When AgBiS2 (space group P4mm) is calculated with HSEsol, the theoretical band gap is 0.43 eV. Experimentally, AgBiS2 (alloy, Fm-3m) has a band gap of 0.79 eV (photothermal deflection spectroscopy).

We ran SCAN+rVV10 on YMnPtP2 (space group I-4m2) and found that its volume is 14.8 Å³ per atom.

When Fe2Pt (space group P-3m1) (at 5 GPa) is calculated with PBEsol+SOC, the magnetic moment is 1.99 μB per atom.

When La2Zn5Al3 (space group P-4m2) is calculated with HISS+SOC, the volume is 20.2 Å³ per atom.

We ran PET-OMat-S+D3(BJ) (machine-learned potential) on SnZrBr6 (space group C2/m) and found that its bulk modulus is 17 GPa.

When C32H22Br2O2 (space group P-1) (at 2 GPa) is calculated with HISS, the theoretical smallest direct gap is 4.039 eV.

When defect chalcopyrite cadmium aluminum selenide (+0.8% biaxial strain in the (001) plane) is calculated with DFT-LDA, the electron effective mass is 0.18 electron masses.

We ran r²SCAN+D3(BJ) on Ag3AuTe2 (space group I4132) and found that its electron effective mass is 0.27 electron masses.